Calculated properties

[MACE-MPA-0 (machine-learned potential)] CoPtNi2Si4 (cobalt platinum nickel silicide) in Pm: formation energy = -0.6 eV/atom
[AM05] Ca3Hg2 in P4/mbm: calculated band gap = 0.0 eV
[r²SCAN] KZnP in P63/mmc (remark: without LO-TO splitting): highest zone-center phonon = 331 cm-1
[PW91] fct PtFe, +0.5% biaxial strain in the (001) plane: density of states within about 0.2 eV of the Fermi level = 0.623 states/eV per atom, mean Fermi velocity = 5.265 10⁵ m/s, spin polarisation near the Fermi level = -30.88 %, largest spin moment on one atom = 2.861 μB [lab value: PtFe (P4/mmm): ordered moment = 2.8 μB (for Fe, by neutron diffraction, on a bulk sample)]
[GGA-PBE] GeSi3 in P3m1, -1.2% biaxial strain in the (0001) plane (remark: doubtful): electron effective mass = 0.27 m_e
[GGA-PBEsol] TaSTe, freestanding sheet, +2% biaxial strain in its plane: density of states within about 0.2 eV of the Fermi level = 0.764 states/eV per atom, energy relative to the unstrained cell = 8.585 meV/atom, mean in-plane stress, positive in tension = 1.902 N/m
[GGA-PBEsol] GaAlAsSb in Pmm2: volume = 26 Å³/atom
[r²SCAN] LiBS2 in P3m1, +1% uniaxial strain along [0001]: calculated smallest direct gap = 1.562 eV
[r²SCAN] LiVO3 in C2/c: magnetic moment = 0.0 μB/atom
[GGA-PBE] CoB2Si12 in Imma: largest spin moment on one atom = 0.000 μB
[SevenNet-l3i5 (machine-learned potential)] Pb2TiSnO6 (lead titanium tin oxide) in I4mm, +1% uniaxial strain along [100]: energy relative to the unstrained cell = 0.780 meV/atom, uniaxial stress, positive in tension = 1.864 GPa
[r2SCAN+D3(BJ)-ATM] 3R-GaSe: lowest optical phonon at the zone centre (negative if imaginary) = 59.35 cm⁻¹